Compound & Symmetry & Case & measured & Theory & Remark & Result \\
\hline
CaZn₅O₆ & P31m & - & - & rigid-ion Morse (force field) & - & G_VRH 31.07 GPa; Hill Young's modulus EH 86.45 GPa; stiffness matrix element C11 183.1 GPa; stiffness matrix element C12 125.2 GPa; stiffness matrix element C13 111.6 GPa; stiffness matrix element C33 146.8 GPa \\
Co₄Pd₅ & I4/mmm & - & - & EAM (force field) & - & lowest zone-center optical phonon frequency (negative if imaginary) 118.0 cm^-1 \\
CsLiHgSe₂ & I4̄m2 & - & - & PET-OMat-S+D3(BJ) (machine-learned potential) & - & compression modulus 24 GPa \\
CoGaSn & F-43m & - & - & MS-B86bl & - & enthalpy of formation -0.1 eV/atom \\
CaYAgTe₃ & Cmcm & - & - & r2SCAN & doubtful & average high-frequency dielectric constant 8.448; mean long-wavelength refractive index 2.907 \\
Mg₃ZnO₄ & P4/mmm & - & - & PBEsol on HSE06 bands with spin–orbit coupling & - & spherically averaged electron mobility μn (300 K) 249.0 cm2/V·s; basal-plane component of the electron mobility tensor at 300 K 257.2 cm2/V·s; c-axis electron mobility at 300 K 232.7 cm2/V·s; μe along the stress axis at 300 K 257.2 cm2/V·s; mean transverse electron mobility (⊥ to the loading axis, 300 K) 244.9 cm2/V·s \\
SrAgBi & P6₃mc & - & SrAgBi (P63/mmc): volume 29.10 Å³/atom (diffraction) & r2SCAN & - & V/N 30 Å³ per atom \\
GaAlNSb & Pmc2₁ & - & - & MS2 & doubtful: it includes the strain energy of another functional's geometry & enthalpy of formation -0.3 eV/atom \\
Cu₂SiO₄ & I4̄2d & +0.8% (001) biaxial strain & - & r2SCAN & without LO-TO splitting & ω_max(Γ) 898 cm^-1 \\
Sn2Ge2SSe3 & Pm & +3% biaxial strain in the (001) plane & - & HSE06 & - & theoretical lowest direct band-gap energy E_dir 1.595 eV \\
WAl₅ & R32 & uniaxially strained by +3.6% along [11̄00], zero transverse strain & - & HSE06 & - & lowest zone-center optical phonon frequency (negative if imaginary) 140.3 cm^-1 \\
MgSc₂In & Pmmm & - & - & WC & doubtful & ⟨vF⟩ 2.332 10⁵ m/s \\
Zn2SbBr & I-42d & - & - & RS-DDH & - & theoretical Eg 1.8 eV \\
SrIr₃B₂ & P6/mmm & - & - & OFR2 & - & V/N 14 Å³ per atom \\
InAl₄N₅ & I4̄ & - & - & PBEsol & - & static k value 9 \\
Zr₂W₃N₅ & P6̄m2 & lattice fixed to that of Ti₂W₃N₅ & - & HSE06 & - & theoretical Eg 0.0 eV \\
Y₂PdAg & P4/mmm & - & - & PBEsol & - & stiffness matrix element C33 114.7 GPa; stiffness matrix element C44 33.85 GPa; Poisson's ratio (Hill) 0.336; vL (polycrystal) 4.148 km/s; polycrystalline shear wave velocity 2.060 km/s; Debye temperature from elastic constants 246.1 K \\
Al₅P₂AsN₂ & I4̄m2 & - & - & PBEsol & without LO-TO splitting & ω_max(Γ) 599 cm^-1 \\
Pd₃Zn & Pm3̄m & +1.5% (001) biaxial strain & - & PBEsol & - & V/N 14 Å³ per atom \\
Ba₂CaAl₂As₄ & C2/m & - & - & HSE06 & - & theoretical Eg 0.9 eV \\
Ba₂Te₂SeS₃ & Fmm2 & - & - & RPA@r2SCAN & - & enthalpy of formation -1.2 eV/atom \\
Sc3CoAl3Ge2 & P-62m & +1.5% biaxial strain in the (10-10) plane, other dimensions held & - & r2SCAN & - & lowest zone-center optical phonon frequency (negative if imaginary) 166.9 cm^-1 \\
Mg2CoZn2Ag & C2/m & - & - & HSE06 & - & lowest zone-center optical phonon frequency (negative if imaginary) 62.06 cm^-1 \\
VWAgPt & Pmmm & - & - & revTPSS & - & theoretical Eg 0.0 eV \\